{"formula": "purple plague (AuAl2)", "sg": "Fm-3m", "case": "at 5 GPa", "xc": "EAM (force field)", "volume [Å³/atom]": 18.6, "observed": "AuAl2 (Fm-3m) at ambient pressure: volume 18.00 Å³/atom (diffraction)"}